DFT results

HSE gives tetragonal zinc orthotitanate a computed band gap of 4.16 eV. When Zn2TiO4 (cubic inverse spinel, Fd-3m) is measured, the optical gap is 3.56 eV (direct Tauc plot, phase assigned within multiphase powder, diffuse reflectance Tauc plot).

HSE predicts that CaO$_{4}$Pd$_{3}$ (Pm$\bar{3}$n, No. 223) has a computed band gap of 0.34 eV. In experiments on it, the band gap is 0.12 eV (NaPt3O4-type, optical spectroscopy).

r²SCAN predicts that Ag$_{3}$Ti (P4/nmm, No. 129) has a computed band gap of 0.00 eV.

HSE predicts that BaFSe (Cmce, No. 64) has a computed band gap of 2.00 eV.

HSE predicts that calcium indate (Fd$\bar{3}$m, No. 227) has a computed band gap of 3.61 eV. When CaIn2O4 (Pnma) is measured, the band gap is 3.2 eV (powder, approximate, RuO2-loaded photocatalyst).

HSE predicts that LiUO$_{2}$(PO$_{4}$)·4H$_{2}$O (P4/n, No. 85) has a computed band gap of 4.86 eV.

HSE gives F$_{2}$Sr$_{2}$Te (I4/mmm, No. 139) a computed band gap of 3.17 eV.

r²SCAN+rVV10 gives Li$_{2}$Se$_{4}$SnSr (I$\bar{4}$2m, No. 121) a computed band gap of 2.05 eV.

r²SCAN gives PPd$_{5}$ (C2/m, No. 12) a computed band gap of 0.00 eV.

HSE gives lithium sulfide (P6$_{3}$/mmc, No. 194) a computed band gap of 4.67 eV.

DD-r²SCANH with spin-orbit coupling predicts that AlCdSSb (R3m, No. 160) has a computed band gap of 1.09 eV.

HSE gives Cs$_{2}$HgSe$_{4}$Sn (I$\bar{4}$2m, No. 121) a computed band gap of 2.40 eV.